Computed values

MgV6O5F19 (P1, #1) was studied in HSE06, where its max abs(m) in V atomic spheres equals 0.79 μ_B.

Within r2SCAN, Ag12InAl3 (P4/mmm) is found to have a spectral reflectance R(λ) at 450 nm of 66 %, a spectral reflectance R(λ) at 550 nm of 80 %, a spectral reflectance R(λ) at 633 nm of 79 % and a spectral reflectance R(λ) at 650 nm of 78 %.

HfNiRhZn (I-4m2) was studied in r2SCAN, where its unscreened Drude plasma frequency ħω_p equals 4.88 eV, its unscreened plasma energy (minimum over polarisation directions) equals 2.82 eV, its energy of the lowest plasmon mode equals 14.60 eV, its −Re(ε)/Im(ε) at a wavelength of 633 nm equals 0.06, its absorptance averaged over the solar spectrum in the opaque limit equals 42 % and its luminous transmittance of a 10 nm thick film equals 28 %.

Within r2SCAN, Zr3CoRu2 (P4/mmm) is found to have a real part of the dielectric function at 633 nm of 7.0 and an optical dielectric constant (imaginary part, 633 nm) of 21.

the Ba-Pd-Au compound Ba2PdAu (P2_1/m, #11) was studied in r2SCAN, where its g(EF) equals 0.61 per eV per atom.

NpF4 (C2/c) was studied in r²SCAN+U, where its minimum Np–F interatomic distance equals 2.22 Å.

the zirconium nickel phosphide ZrNi5P (P4/mmm, #123) was studied in r2SCAN, where its bulk modulus K equals 191 GPa.

the sodium neptunium hafnium nitride Na3NpHf2N6 (C2/m, #12) was studied in HSE06, where its calculated smallest direct band-gap energy Eg,dir equals 2.07 eV, its calculated band gap with SOC equals 1.88 eV and its calculated minimum direct band gap with spin-orbit coupling equals 1.96 eV.

the strontium indium fluoride SrInF5 (C2/c, #15) was studied in r2SCAN, where its minimum In–F interatomic distance equals 2.14 Å and its minimum Sr–F interatomic distance equals 2.52 Å.

CaZrP (P4/nmm) was studied in r2SCAN, where its Zr 4d orbital occupancy per atom equals 3.3, its EF-referenced center of mass of the occupied Zr 4d partial DOS equals -1.62 eV, its P 3p orbital occupancy per atom equals 4.4 and its EF-referenced center of mass of the occupied P 3p partial DOS equals -3.40 eV.

Within r²SCAN+rVV10 shifted to the HSE06 gap, the rubidium sodium molybdenum sulfide RbNaMoS4 (P2_1/m, #11) is found to have a refractive index in the long-wavelength limit of 2.36, a high-frequency dielectric constant of 5.58, a refractive index at 589 nm of 2.71, a long-wavelength birefringence of 0.046, a birefringence Δn at 589 nm of 0.147 and a direct absorption onset at α = 1 μm⁻¹ of 2.43 eV.

Within r2SCAN, ScV2Ru3 (P4/mmm) is found to have a magnetization of 0.092 T and a spin polarisation P(EF) of 53 %.

chromium gallium carbide (Cr2GaC) (P6_3/mmc, #194) was studied in r2SCAN, where its Drude plasma energy ħΩ_p equals 2.43 eV, its vF,rms equals 2.68 ×10⁵ m/s, its ρ0λ product equals 25.7 ×10⁻¹⁶ Ω m², its smallest principal plasma frequency equals 1.33 eV, its ħω_p (max) equals 2.83 eV and its figure of merit ρλ along the optimal transport axis equals 20.2 ×10⁻¹⁶ Ω m².

the tantalum cobalt silicide Ta2Co3Si (P6_3/mmc, #194) was studied in r2SCAN, where its bulk modulus K equals 266 GPa.

Within r2SCAN, the Ba-Y-Zn compound Ba4YZn5 (P4/mmm, #123) is found to have an interband part of Im ε(ω) at a photon energy of 3 eV of 4.4 and an interband part of Im ε(ω) at a photon energy of 5 eV of 3.5.

Ba5NbN4F2 (Amm2, #38) was studied in r2SCAN, where its K/G equals 2.68, its longitudinal wave velocity equals 4.02 km/s, its transverse sound velocity equals 2.01 km/s, its average speed of sound equals 2.25 km/s, its θD equals 240 K and its κL,min equals 0.57 W/m·K.

the Fe-Ni-Pd compound FeNi8Pd3 (Pm, #6) was studied in r2SCAN, where its formation enthalpy equals 0.04 eV atom⁻¹.

NaV2O6H (C2/c, #15) was studied in r2SCAN, where its minimum O–H interatomic distance equals 1.20 Å, its minimum V–O interatomic distance equals 1.61 Å and its minimum Na–O interatomic distance equals 2.26 Å.

magnetoplumbite-type strontium hexagallate was studied in r2SCAN, where its Bader volume averaged over Sr sites equals 16.6 Å³, its Bader volume averaged over Ga sites equals 7.3 Å³ and its Bader volume averaged over O sites equals 12.0 Å³.

the barium scandium fluoride Ba7Sc7F34 (C2/m, #12) was studied in r2SCAN, where its energy separation between the spin-up and spin-down valence band maxima equals 7.28 eV and its absolute difference between majority- and minority-spin CBM energies equals 0.10 eV.

Within r2SCAN, the Ti-Ga-Al compound Ti2Ga3Al (Cmmm, #65) is found to have an absorption cross section per unit volume of a small sphere in water from 400 to 700 nm of 12 μm²/μm³ and an absorption cross section per unit volume of a small sphere in water from 700 to 1350 nm of 5.3 μm²/μm³.

Within r2SCAN, MgTi2FeIr2Al2 (P-4m2, #115) is found to have a volume per atom of 14.4 Å3/atom.

SrSn(PO4)2 (P-3, #147) was studied in r2SCAN, where its volume per atom equals 12.8 Å3/atom. Experimentally, SrSn(PO4)2 (C2/c) has a volume of 13.23 Å³/atom (293 K, diffraction).

Sc3CSeF (P2_1/m, #11) was studied in r2SCAN, where its Sc 3d orbital occupancy per atom equals 1.6, its EF-referenced center of mass of the occupied Sc 3d partial DOS equals -2.81 eV, its C 2p orbital occupancy per atom equals 3.5, its EF-referenced center of mass of the occupied C 2p partial DOS equals -2.63 eV, its Se 4p orbital occupancy per atom equals 4.8 and its EF-referenced center of mass of the occupied Se 4p partial DOS equals -4.38 eV.

Gd(OH)S (P21/m) was studied in r2SCAN, where its DOS effective mass md* of the conduction band equals 3.6 m_e, its effective density of states for electrons at T = 300 K equals 1.7e+20 cm⁻³, its gap to the next-higher conduction band in the same spin channel equals 0.02 eV, its effective mass of a hole (m*h) equals 1.1 m_e, its valence band DOS mass equals 2.3 m_e and its effective density of states in the valence band at 300 K equals 8.9e+19 cm⁻³.

Within r2SCAN, Zr3Pt4Zn2 (C2/m) is found to have a Zr 4d contribution to N(EF) in states per eV per Zr atom of 0.97, a Pt 5d contribution to N(EF) in states per eV per Pt atom of 0.22 and a Zn 3d contribution to N(EF) in states per eV per Zn atom of 0.009.

Within r2SCAN, the Sr-Au-Zn compound SrAu4Zn2 (I4/mmm, #139) is found to have an abs(CQ) for Zn of 0.907 MHz and a max. NQR freq. (Zn) of 0.272 MHz.

brownmillerite Sr2In2O5 was studied in r2SCAN, where its Sr-site Vzz equals -4.39 ×10²¹ V/m², its ηQ(Sr) equals 0.74, its abs(CQ) for Sr equals 32.4 MHz and its max. NQR freq. (Sr) equals 5.15 MHz.

Within r2SCAN, TlCuSc2S4 (Cmcm) is found to have an energy offset between the first and second valence bands of 0.03 eV.

the scandium copper zinc silicide Sc3CuZn3Si2 (P-62m, #189) was studied in r2SCAN, where its volume per atom equals 16.1 Å3/atom.

K2InP2S7 (C2/m, #12) was studied in r²SCAN+rVV10, where its electron band mass equals 1.20 m_e.

Within r²SCAN+U, the palladium chromium fluoride PdCrF6 (P-1, #2) is found to have a Cr-site Vzz of -4.71 ×10²¹ V/m², a ηQ(Cr) of 0.12, an abs(CQ) for Cr of 17.1 MHz and a max. NQR freq. (Cr) of 8.57 MHz.